DFT (r2SCAN) run on strontium antimonide (SrSb3) (space group C2/m), (201) surface finished: vacuum work function = 4.0 eV
r²SCAN+rVV10 run on strontium gallium arsenide (SrGa2As2) (space group P21/c) finished: modulus of rigidity (G) = 29 GPa, elastic modulus = 73 GPa
Boltzmann equation in r²SCAN, with Mg's mass set to 65.4 run on magnesium zinc sulfide (MgZn2S3) (space group Cmc21), temperature: 300, mass of: Mg, mass: 65.4 finished: r2SCAN Boltzmann-transport lattice thermal conductivity κ_lat at room temperature, averaged over x, y and z, with the mass of one element artificially changed = 24.54 W/(m·K), largest principal value of the r2SCAN BTE lattice thermal conductivity tensor at room temperature with the mass of one element artificially altered = 25.30 W/(m·K), smallest principal component of the lattice thermal conductivity tensor at room temperature from the Boltzmann transport equation with r²SCAN and a modified mass for one element = 24.06 W/(m·K), lattice thermal conductivity anisotropy κ_max/κ_min at room temperature with one element's mass changed (BTE, r2SCAN) = 1.05, direction-averaged κ_L at room temperature without isotope scattering (r2SCAN phonon BTE, modified atomic mass for one element) = 26.29 W/(m·K), r²SCAN BTE mode-averaged phonon linewidth normalized by frequency at room temperature with mass substitution on one element = 1.65 %
DFT (r2SCAN) run on Fe-Co-Ni compound FeCoNi3 (space group Cmcm) finished: volume = 11 Å^3/atom
HSE06+D3 run on COS (space group R3m) finished: ω_max(Γ) in HSE06 without LO-TO splitting = 2088 1/cm, HSE06 differential Raman cross section per unit volume of the most intense peak above 50 cm⁻¹ = 784.6 10⁻⁹ per cm and steradian, fraction of the total integrated Raman intensity in the strongest peak (HSE06) = 84 %, total Raman dS/dΩ (HSE06, non-LO modes with ω > 50 cm⁻¹) = 938.0 10⁻⁹ per cm and steradian, dominant Raman peak frequency from the HSE06 hybrid functional = 94 1/cm [experiment: COS (R3m): highest zone-centre phonon = 2004 cm⁻¹ (film, 65 K, infrared transmission at normal incidence)]
PBEsol, with HSE06's band energies run on BeSiSb2 (space group I-42d) finished: hole mobility parallel to the c axis of a uniaxial crystal = 1500 cm² V⁻¹ s⁻¹, hole mobility along the highest-mobility axis (full matrix elements) = 1600 cm² V⁻¹ s⁻¹, magnitude of the thermoelectric power α for hole doping of 10¹⁸ cm⁻³ within that model = 330 μV K⁻¹, m*_DOS,h (HSE06 bands) = 0.40 m0, μ_n in the basal plane of a hexagonal, trigonal or tetragonal structure = 740 cm² V⁻¹ s⁻¹, μ(m*_DOS/m_0)^(3/2) for electrons = 250 cm² V⁻¹ s⁻¹
DFT (r2SCAN) run on indium tin oxide (In4Sn3O12) (space group P-1) finished: r2SCAN Boltzmann-transport lattice thermal conductivity κ_l along the best-conducting direction at room temperature = 4.73 W/(m·K)
DFT (r2SCAN) run on Ag2GaBSe4(101) slab (space group I-4) finished: γ_surf = 0.3 J m-2
r²SCAN+U run on PbZnVO4(OH) (space group P212121) finished: K_0 = 86 GPa
DFT (r2SCAN) run on TiPo (space group P63/mmc) finished: density = 8.14 g/cm3, signed distance to the hull of all other phases (positive above) = 141 meV/atom, E_coh = 3.81 eV/atom, DOS at E_F = 0.69 per eV per atom
r²SCAN+rVV10 run on calcium aluminum phosphide (Ca3Al2P4) (space group C2/c), (001) surface finished: γ_surf = 0.9 J m-2
hybrid DFT (HSE06) run on AgAlTeS (space group I212121) finished: volume = 26 Å^3/atom